Computed values

| compound | symmetry | system | functional | remark | result | expt. |
|---|---|---|---|---|---|---|
| WO2 | - | P substituting for O in a sheet, 12.5% P | MS2 | - | computed maximum gap around the Fermi energy 1.230 eV; computed highest occupied to lowest unoccupied eigenvalue gap 0.000 eV | - |
| monoclinic GeSi₅N₈ | Pm | - | hybrid DFT (HSE06) | - | computed maximum gap around the Fermi energy 5.663 eV; computed highest occupied to lowest unoccupied eigenvalue gap 5.663 eV | - |
| CrSiTe₃ | - | silver dopant on a chromium site in a sheet, 1 out of 6 | DFT-PBEsol | doubtful: the moment doesn't fit the electron count, so bands are partly filled on this k-mesh | computed maximum gap around the Fermi energy 0.343 eV; computed highest occupied to lowest unoccupied eigenvalue gap 0.000 eV | - |
| rhombohedral Li₆SbBi | R-3m | neutral antimony vacancy, biaxially strained by -0.5% in the (0001) plane ({111} in cubic notation), cell of 32 atoms | DFT-PBEsol | doubtful: the moment doesn't fit the electron count, so bands are partly filled on this k-mesh | computed maximum gap around the Fermi energy 0.230 eV; computed highest occupied to lowest unoccupied eigenvalue gap 0.000 eV | - |
| B1 RbI | - | - | HSE06@PBE | - | computed maximum gap around the Fermi energy 4.676 eV; computed highest occupied to lowest unoccupied eigenvalue gap 4.676 eV | band gap = 6.1 eV (rocksalt) |
| tetragonal LaSi₂NbO₈ | I-4m2 | indium dopant on a silicon site (site 2 of 2), 1 out of 8 | DFT-PBEsol | doubtful | computed maximum gap around the Fermi energy 2.761 eV | - |
| tetragonal Sr₂HfZrO₆ | I4/m | nitrogen dopant on an oxygen site (6-fold site), 1 out of 24 | HSEsol | - | computed maximum gap around the Fermi energy 3.851 eV; computed highest occupied to lowest unoccupied eigenvalue gap 0.000 eV; total spin moment per cell 1 μ_B; maximum atom-resolved spin moment 0.638 μ_B | - |
| hexagonal W₃MoSe₈ | P-6m2 | - | r2SCAN+D3(BJ) | - | computed maximum gap around the Fermi energy 0.926 eV; computed highest occupied to lowest unoccupied eigenvalue gap 0.926 eV | - |
| monoclinic Y₂TaNbO₈ | C2 | neutral yttrium vacancy (site 2 of 2), simulation box of 24 atoms | hybrid DFT (HSE06) | doubtful: the cell, or its vacuum, may be too small for this result | computed maximum gap around the Fermi energy 2.473 eV; computed highest occupied to lowest unoccupied eigenvalue gap 1.305 eV | - |
| NaBeSb | P63/mmc | Ga substituting for Be, under -1.6% of biaxial strain in the (0001) plane, 1 in 8 | hybrid DFT (HSE06) | doubtful | computed maximum gap around the Fermi energy 0.911 eV; total spin moment per cell 0.005 μ_B; maximum atom-resolved spin moment 0.000 μ_B | - |
| trigonal TiSi₂C₃ | P3m1 | - | AM05 | - | computed maximum gap around the Fermi energy 1.157 eV; computed highest occupied to lowest unoccupied eigenvalue gap 1.157 eV | - |
| wurtzite BAs | P63mc | - | r2SCAN+D3(BJ) | - | computed maximum gap around the Fermi energy 1.319 eV; computed highest occupied to lowest unoccupied eigenvalue gap 1.319 eV | BAs (cubic (zinc blende), F-43m): band gap = 1.82 eV (single crystal, 300 K, UV-visible absorption) |
| M'-YTaO₄ | P2/c | - | AM05 | - | computed maximum gap around the Fermi energy 4.020 eV; computed highest occupied to lowest unoccupied eigenvalue gap 4.020 eV | optical gap = 5.1 eV (at an unstated temperature, from absorption and luminescence, on a powder) |
| trigonal In₅AlN₆ | P3m1 | - | B3LYP | - | computed maximum gap around the Fermi energy 1.535 eV; computed highest occupied to lowest unoccupied eigenvalue gap 1.535 eV | - |
| monoclinic CdZn₃O₄ | Cm | neutral cadmium vacancy (site 2 of 2), simulation box of 32 atoms | HSE06+D4 | - | computed maximum gap around the Fermi energy 1.216 eV; computed highest occupied to lowest unoccupied eigenvalue gap 0.247 eV; total spin moment per cell 2 μ_B; maximum atom-resolved spin moment 0.601 μ_B | CdZn3O4 (alloy, P63mc): band gap = 2.46 eV (film, near-band-edge luminescence) |
| triclinic Si₆Ge₅Sn | P1 | - | HSE06@PBE | - | computed maximum gap around the Fermi energy 0.865 eV; computed highest occupied to lowest unoccupied eigenvalue gap 0.865 eV | - |